{"compound": "Ag3Cu", "space_group": "P4/mmm", "method": "r²SCAN+SOC", "mean atomic volume [Å3/atom]": 15.8}
{"compound": "Ba4Bi3Li4Sb", "space_group": "I4mm", "method": "DFT-HSE06", "mean atomic volume [Å3/atom]": 32.1}
{"compound": "Pd5Sn", "space_group": "Cmme", "method": "DFT-r2SCAN", "mean atomic volume [Å3/atom]": 15.6}
{"compound": "Sr4Al3Ga3", "space_group": "Amm2", "method": "SG4", "mean atomic volume [Å3/atom]": 28.3}
{"compound": "Mo2Nb3Ta3W4", "space_group": "I4/mmm", "method": "N12", "mean atomic volume [Å3/atom]": 16.5}
{"compound": "Bi4Sb2Se9", "space_group": "P-1", "method": "rev-vdW-DF2", "mean atomic volume [Å3/atom]": 28.5}
{"compound": "GaZnZr4", "space_group": "P4/mcc", "method": "DFT-r2SCAN", "mean atomic volume [Å3/atom]": 20.2}
{"compound": "BaMnF4", "space_group": "Cmc21", "method": "SevenNet-0 (machine-learned potential)", "remark": "not the ground state", "mean atomic volume [Å3/atom]": 16.8, "measured": "volume = 15.93 Å³/atom (255 K, diffraction)"}
{"compound": "K7LiO4", "space_group": "P-43m", "method": "MACE-MPA-0 (machine-learned potential)", "mean atomic volume [Å3/atom]": 21.4}
{"compound": "MoSSe", "space_group": "Pmmn", "method": "rVV10", "mean atomic volume [Å3/atom]": 20.0}
{"compound": "GePb2SSn2Te4", "space_group": "Imm2", "method": "DFT (LDA)", "mean atomic volume [Å3/atom]": 29.2}
{"compound": "Ba4Mg5Y", "space_group": "P4/mmm", "method": "DFT-PBEsol", "mean atomic volume [Å3/atom]": 36.1}
{"compound": "AsPd3Se", "space_group": "C2/m", "method": "DFT-PBEsol", "mean atomic volume [Å3/atom]": 17.4}
{"compound": "W", "method": "EAM (force field)", "mean atomic volume [Å3/atom]": 15.8, "measured": "volume = 15.85 Å³/atom (diffraction)"}
{"compound": "TaV5Nb", "space_group": "P-1", "method": "DFT-r2SCAN", "mean atomic volume [Å3/atom]": 14.7}
{"compound": "ordered Mg0.25Cd0.75S0.25Te0.75", "space_group": "R3m", "method": "DFT-r2SCAN", "mean atomic volume [Å3/atom]": 32.2}